Calculated properties

According to r2SCAN+rVV10, the (11-20) surface of SrNiH6 (R-3m) (9.3 Å film) has a calculated band gap of 2.37 eV.

According to HSE12s, the (010) surface plane of YAsSe (Pnma) (3.9 Å slab) has a calculated band gap of 0.76 eV.

At the HSE06 level, the (001) surface plane of Ba₂ScO₄ (barium scandium oxide) (I4/mmm) (6.6 Å slab) shows a calculated band gap of 0.00 eV.

At the r2SCANh level, CsKLi₂TiSe₄ (P2) shows a calculated band gap of 2.92 eV.

At the HISS level, the (101) surface of Ca3Al2O6 (I4/mmm) (10.8 Å film) shows a calculated band gap of 4.89 eV.

According to HSE06, the (101̄0) surface plane of intermetallic TiTa₆Nb₂ (P3̄m1) (8.0 Å slab) has a calculated band gap of 0.00 eV.

According to r2SCAN, a (110)-oriented slab of intermetallic CaMgYZn (approx. thickness 10 Å, Ba instead of the outermost Ca) has a calculated band gap of 0.00 eV.

At the HSE06 level, the (101̄0) surface plane of KBiS₂ (potassium bismuth sulfide) (P3̄m1) (10.5 Å slab) shows a calculated band gap of 2.24 eV. In the lab, bulk KBiS2 (R-3m) shows a band gap of 1.55 eV (powder, diffuse reflectance).

According to HSE06, Ti₃Nb₃Ge₂Si (P6̄2m) has a calculated band gap of 0.00 eV.

At the HSE06 level, intermetallic UOs₂ (P6₃/mmc) shows a calculated band gap of 0.00 eV.

According to HISS, the (110) surface plane of intermetallic TiCoNiZn (F4̄3m) (4.1 Å slab) has a calculated band gap of 0.00 eV.

At the HSE06+D3(BJ) level, TaSe2 (R-3m) shows a calculated band gap of 0.00 eV. In the lab, TaSe2 (P63/mmc) shows a band gap of 0 eV (a metal, no gap).

According to HSE06, the (100) surface plane of Y₃CuO (yttrium copper oxide) (Cmcm) (3.6 Å slab) has a calculated band gap of 0.00 eV.

At the PBEsol level, intermetallic Ti₃Cu₄Al₂ (P3̄m1) shows a calculated band gap of 0.00 eV.

At the HISS level, the (101̄1) surface plane of Li₂CaAg₂As₂ (lithium calcium silver arsenide) (R3̄m) (3.7 Å slab) (remark: doubtful) shows a calculated band gap of 0.36 eV.

At the MS-B86bl level, the (110) surface of Na2LiRhH6 (Fm-3m) (7.6 Å film) shows a calculated band gap of 3.22 eV.